First-principles data

lead nickel chloride (PbNiCl4) in C2/m | rev-vdW-DF2 (remark: without LO-TO splitting) | maximum zone-center phonon frequency (no LO-TO splitting): 238 1/cm
lithium vanadium niobium oxide (Li2VNbO6) in R3 | PET-MAD-S 1.6 (machine-learned potential) (remark: without LO-TO splitting) | maximum zone-center phonon frequency (no LO-TO splitting): 892 1/cm
γ-In2S3 in P-3m1, -2% biaxial strain in the (0001) plane | PBE+D3(BJ) (remark: without LO-TO splitting) | maximum zone-center phonon frequency (no LO-TO splitting): 304 1/cm; vs measured: unstrained In2S3 (tetragonal defect spinel, I41/amd): highest zone-centre phonon 367 cm⁻¹ (Raman scattering)
In2AsAlN4 in I-4 | MACE-MPA-0 (machine-learned potential) (remark: without LO-TO splitting) | maximum zone-center phonon frequency (no LO-TO splitting): 568 1/cm
wurtzite BeTe in P63mc, -3.6% biaxial strain in the (0001) plane | DFT (LDA) (remark: without LO-TO splitting) | maximum zone-center phonon frequency (no LO-TO splitting): 545 1/cm; vs measured: BeTe (F-43m): highest zone-centre phonon 461 cm⁻¹ (film, Raman scattering)
SnGeSi2P4 in I-4 | PET-OMat-S (machine-learned potential) (remark: without LO-TO splitting) | maximum zone-center phonon frequency (no LO-TO splitting): 473 1/cm
Mg2SiGeO6 in R3 | MACE-MPA-0 (machine-learned potential) (remark: without LO-TO splitting) | maximum zone-center phonon frequency (no LO-TO splitting): 712 1/cm
CaAl2HfO6 in R32 | MACE-MPA-0+D3(BJ) (machine-learned potential) (remark: without LO-TO splitting) | maximum zone-center phonon frequency (no LO-TO splitting): 801 1/cm
ThPt2Si2 in I4/mmm, -1.2% biaxial strain in the (100) plane | DFT (PBEsol) (remark: without LO-TO splitting) | maximum zone-center phonon frequency (no LO-TO splitting): 447 1/cm
GeSi3 in Pmn21 | SevenNet-0 (machine-learned potential) (remark: without LO-TO splitting) | maximum zone-center phonon frequency (no LO-TO splitting): 387 1/cm; vs measured: Si0.75Ge0.25 (diamond-type random alloy, Fd-3m): highest zone-centre phonon 502 cm⁻¹ (film, 300 K, Raman scattering)
wurtzite CuH, -2% equibiaxial strain in (10-10) | CHGNet 0.3.0 (machine-learned potential) (remark: without LO-TO splitting) | maximum zone-center phonon frequency (no LO-TO splitting): 1171 1/cm
TaRuRhCo in Pmmm, -1.5% uniaxial strain along [010] | PET-OMat-S (machine-learned potential) (remark: without LO-TO splitting) | maximum zone-center phonon frequency (no LO-TO splitting): 224 1/cm